formula & symmetry & system & method & remark & result & measured \\
\hline
AgCdAsS4 & I-4 & - & revPBE0 & - & calculated smallest direct gap 3.326 eV & - \\
monoclinic lithium aluminum iridium oxide (Li$_{2}$AlIrO$_{4}$) & P2/m & ε$_{biax}$ = -2% in the (100) plane & HSE06 hybrid DFT & - & calculated smallest direct gap 3.721 eV & - \\
monoclinic Ca$_{4}$Zn$_{2}$SbAsBi$_{2}$ & Cm & - & PBE0 & - & calculated smallest direct gap 1.347 eV & - \\
monoclinic AlSn$_{3}$C$_{3}$N & Pm & - & TASK & - & calculated smallest direct gap 1.782 eV & - \\
orthorhombic lead titanium tin oxide (PbTi$_{2}$SnO$_{6}$) & Amm2 & ε$_{biax}$ = +3.6% in the (001) plane & HSE06 hybrid DFT & - & calculated smallest direct gap 2.185 eV & - \\
Ag3AuSe2 & R32 & - & HSE06 hybrid DFT & - & calculated smallest direct gap 1.207 eV & Ag3AuSe2 (I4132): band gap = 0.9 eV (powder, diffuse reflectance) \\
trigonal calcium magnesium oxide (Ca$_{2}$MgO$_{3}$) & P-3m1 & - & DD-RSH-CAM & - & calculated smallest direct gap 7.587 eV & - \\
Sr3BSbO3 & P63/mmc & - & HSE06 hybrid DFT & - & calculated smallest direct gap 3.020 eV & - \\
rhombohedral Ba$_{4}$N$_{2}$FI & R-3m & - & PBEsol0 & - & calculated smallest direct gap 2.508 eV; shear modulus (Hill average) 22.46 GPa; Young's modulus (Hill average) 58.25 GPa; elastic constant C11 80.12 GPa; elastic constant C12 33.91 GPa; elastic constant C13 31.42 GPa & - \\
Hg2Cd3S2Te3 & Imm2 & on the lattice of Hg2Zn3S2Te3 & HSE06 hybrid DFT & - & calculated smallest direct gap 0.797 eV & - \\
α-ZnCl$_{2}$ & - & - & r2SCAN meta-GGA & - & calculated smallest direct gap 4.722 eV & - \\
Sr2CdO2ClBr & I4mm & - & DFT (PBEsol) & - & calculated smallest direct gap 2.865 eV & - \\
cubic CaHfIrAl intermetallic & F-43m & - & SCAN & - & calculated smallest direct gap 1.702 eV & - \\
trigonal Al$_{2}$NP & P3m1 & ε$_{biax}$ = +0.5% in the (0001) plane & r²SCANh & - & calculated smallest direct gap 0.801 eV & - \\
orthorhombic calcium tin oxide (Ca$_{2}$SnO$_{4}$) & Pbam & ε$_{biax}$ = -3% in the (001) plane & HSE06 hybrid DFT & - & calculated smallest direct gap 4.661 eV; energy relative to the unstrained cell 20.42 meV/atom; mean in-plane stress, positive in tension -8.616 GPa & unstrained Ca2SnO4 (Pbam): band gap = 5.05 eV \\
trigonal rubidium iridium sulfide (RbIrS$_{2}$) & P-3m1 & - & DFT (PBEsol) & - & calculated smallest direct gap 1.366 eV & - \\
monoclinic Ag$_{2}$B$_{2}$TeS$_{2}$Se & C2 & ε$_{biax}$ = +3.6% in the (001) plane & RS-DDH & - & calculated smallest direct gap 2.201 eV & - \\
trigonal cesium sodium zirconium fluoride (CsNaZrF$_{6}$) & P312 & - & SCAN0 & - & calculated smallest direct gap 10.19 eV & - \\
Mo₂SSeTe₂ & R3m, No. 160 & - & revPBE0 & - & calculated smallest direct gap 2.115 eV & - \\
tetragonal cadmium sulfide (CdS) & P4$_{2}$/mnm & uniaxially strained by -1.2% along [110] & GW (G0W0 from HSE06) & - & calculated smallest direct gap 2.579 eV & unstrained CdS (hexagonal, P63mc): band gap = 2.42 eV \\
orthorhombic BaSeI & Immm & - & r2SCAN meta-GGA & - & calculated smallest direct gap 2.442 eV & - \\
orthorhombic ordered Cd$_{0.5}$Mg$_{0.5}$S & Pmn2$_{1}$ & +2.4% [001] uniaxial strain, lateral dimensions fixed & HSE06 hybrid DFT & - & calculated smallest direct gap 2.931 eV & - \\
trigonal La$_{2}$CCl$_{2}$ & P-3m1 & - & r²SCAN+SOC & - & calculated smallest direct gap 0.697 eV & - \\
wurtsalt ZnZrN$_{2}$ & - & - & r2SCAN meta-GGA & - & calculated smallest direct gap 3.102 eV & - \\
Ba3In2As3P & C2 & at 4 GPa & GLLB-SC & - & calculated smallest direct gap 1.975 eV & - \\
monoclinic CuNCO & P2$_{1}$/m & - & HSE06+D3 & - & calculated smallest direct gap 4.576 eV & - \\
alpha-quartz SiO2 & P3221 & +1.5% uniaxial strain along [0001] & HSE06 hybrid DFT & - & calculated smallest direct gap 8.065 eV & unstrained SiO2 (P42/mnm): optical gap = 8.75 eV (single crystal, 290 K, optical absorption threshold) \\
rhombohedral CdGaSbTe & R3m & - & MS1 & doubtful: the gap is so narrow that the bands may be crossed or inverted & calculated smallest direct gap 0.017 eV & - \\
monoclinic tantalum sulfide (Ta$_{2}$S$_{5}$) & C2/c & - & r²SCAN+D3(BJ)-ATM & - & calculated smallest direct gap 0.713 eV & - \\
Ag₂Al₂STeSe₂ & #5 & - & B1WC & - & calculated smallest direct gap 2.217 eV & - \\
hexagonal rubidium hydride (RbH) & P6$_{3}$/mmc & - & RS-DDH & - & calculated smallest direct gap 5.353 eV & RbH (Fm-3m): optical gap = 4.91 eV (at an unstated temperature, by optical transmission) \\
MgZn2Cl6 & C2/m & on the lattice of MgCd2Cl6 & RS-DDH & - & calculated smallest direct gap 6.791 eV & - \\